DFT results

When ruthenium indium germanide (Ru2InGe) (P4/mmm, No. 123) is calculated with r2SCAN, the volume is 15.0 Å³/atom.

We ran r2SCAN+U on Rb2NpO2Cl4 (C2/m, No. 12) and found that its volume is 26.8 Å³/atom.

We ran r2SCAN on Ba3Zn5 intermetallic (C2/m, No. 12) and found that its volume is 28.5 Å³/atom.

We ran r2SCAN on Sr2MgIn7 (P-4m2) and found that its volume is 28.5 Å³/atom.

We ran r2SCAN+rVV10 on Cu3NbTe3S (R3m, No. 160) and found that its volume is 24.4 Å³/atom.

We ran r2SCAN on lanthanum copper antimonide (La3Cu3Sb4) (I-43d, No. 220) and found that its volume is 24.2 Å³/atom.

We ran r2SCAN on Ru2Rh4Pt3 intermetallic (C2/m, No. 12) and found that its volume is 14.2 Å³/atom.

We ran r2SCAN on Nb3Au2 intermetallic (I4/mmm, No. 139) and found that its volume is 17.5 Å³/atom. Experiment gives Nb3Au2 (I4/mmm) a volume of 17.34 Å³/atom (diffraction).